Q: What does r²SCAN give for InGa2Al3P3As3 (Cm)?
A: The calculated VBM–CBM gap is 1.77 eV.

Q: What does LDA (VWN) give for NiRu(110) (P4/mmm) (10.9 Å thick) (remark: doubtful: it includes the strain energy of another functional's geometry)?
A: The γ_surf is 3.17 J/m^2.

In the lab, PdCoO2 (R-3m) shows a work function of 7.8 eV (single crystal, (0001) face, scanning tunnelling microscopy).
Task: estimate the LDA result for delafossite PdCoO2(11-20) (R-3m) (7.0 Å thick).
Answer: work function Φ 4.93 eV

Q: What does MACE-MPA-0 (machine-learned potential) give for Pb substituting for As (site 2 of 2) in TiAs (P63/mmc) (1 in 16)?
A: The ΔE_sub is 2.12 eV.

Q: What does vdW-DF-cx give for WMoIrCoCu4 (Amm2) (remark: doubtful: it includes the strain energy of another functional's geometry)?
A: The ΔEf is 0.19 eV/atom.

Task: estimate the PBE result for Nb(Ti) in TiN (titanium mononitride) (I4/mmm) ((001)-oriented, in-plane biaxial strain of +2.25%, 1 of 16 sites doped).
Answer: ΔE_sub 1.29 eV

Task: estimate the LDA result for the (010) surface of WMo (Imma) (6.7 Å film).
Answer: density of states N(E) averaged over approximately EF ± 0.2 eV 0.836 states/eV per atom

Experiment gives AuMnSn (F-43m) an ordered moment of 3.8 μB (for Mn).
Q: What does BLYP give for AuMnSn (F-43m)?
A: The density of states N(E) averaged over approximately EF ± 0.4 eV is 0.296 states/eV per atom, the degree of spin polarisation around EF is 36.60 % and the largest atomic spin magnetic moment is 3.886 Bohr magnetons.

Experimentally, TaN (phase not stated) has a work function of 4.3 eV (film, approximate, gate metal).
Task: estimate the PBE result for the (11-20) facet of TaN (tantalum mononitride) (P-6m2) (4.4 Å thick).
Answer: work function Φ 4.16 eV

Task: estimate the r²SCAN result for Ti(Ga) (next to 4 Sb) in In2Ga2AsSb3 (P1) (1/8 substitution) (remark: doubtful: the moment doesn't fit the electron count, so bands are partly filled on this k-mesh).
Answer: calculated HOMO-LUMO gap 0.000 eV

Task: estimate the LDA result for NiSb2O4 (P42/mbc) (remark: not the ground state).
Answer: largest atomic spin magnetic moment 1.533 Bohr magnetons

Task: estimate the WC result for K3TaNb2O9 (P4mm).
Answer: calculated widest band gap in the vicinity of the Fermi level 1.414 eV and calculated HOMO-LUMO gap 1.414 eV